DFT results

[PBE0] Ba2YGaTe5 [Cmc21]: computed E_gap = 1.8 eV [expt.: band gap = 1.08 eV (powder, diffuse reflectance)]
[PBE0] PtAs2 [Pa-3], on the r2SCAN structure: computed E_gap = 1.1 eV [expt.: band gap = 0.55 eV]
[B3LYP] MnPS3 [C2/m] (remark: it relaxed far from the starting structure): computed E_gap = 3.5 eV [expt.: band gap = 3.0 eV (monoclinic)]
[HSE06+D3] olivine cadmium orthogermanate: computed E_gap = 2.9 eV [expt.: band gap = 3.15 eV (indirect)]